1. CdZn4Te5 (R-3m): DFT-PBEsol volume 23.5 Å³/atom
2. Sc3As2Se (C2/m), C2/m order: DFT-r2SCAN density 4.897 g/cm³, mean distance to the nearest neighbour 2.713 Å, lattice constant a 6.712 Å, lattice constant b 11.61 Å, lattice constant c 6.713 Å, β of the conventional cell 109.5 °
3. NiAgPt5 (R3m): DFT-PBEsol net moment 0.17 μB/atom
4. BaTi4O9 (Pmmn): DFT-r2SCAN energy of formation -3.41 eV/atom
5. Pb2HgSnTe4 (R3m): DFT-PBEsol density 8.282 g/cm³, mean distance to the nearest neighbour 3.125 Å, lattice constant a 4.465 Å, lattice constant c 43.34 Å, mean distance from the Hg site to its 6 nearest neighbours 3.063 Å
6. HfTi2B4 (Immm): BLYP density of states within about 0.2 eV of the Fermi level 0.336 states/eV per atom
7. Hf6MnAs2 (P-62m): r²SCAN+rVV10 (remark: doubtful) net moment 0.26 μB/atom
8. PbTiAs2O8 (C2/m), +4.5% biaxial strain in the (010) plane, other dimensions held: DFT-r2SCAN (remark: doubtful) mean electron mass 1.37 m_e
9. WZr2Mo2C5 (R3m): PET-OMAD-S (machine-learned potential) shear modulus (Hill average) 118.0 GPa, Young's modulus (Hill average) 310.2 GPa, elastic constant C11 444.6 GPa, elastic constant C12 192.4 GPa, elastic constant C13 202.4 GPa, elastic constant C33 430.4 GPa
10. PtTe2 (P63mc): DFT (LDA) (remark: doubtful: it includes the strain energy of another functional's geometry) energy of formation -0.38 eV/atom; vs experiment: PtTe2 (P-3m1): formation enthalpy = -81 kJ/mol (powder, 298.15 K, calorimetry)
11. MoC (P-6m2), on the lattice of VC: DFT-r2SCAN mean distance to the nearest neighbour 2.109 Å, mean distance from the Mo site to its 6 nearest neighbours 2.109 Å
12. CuNb2O6 (P42/mnm): DFT-PBEsol net moment 0.11 μB/atom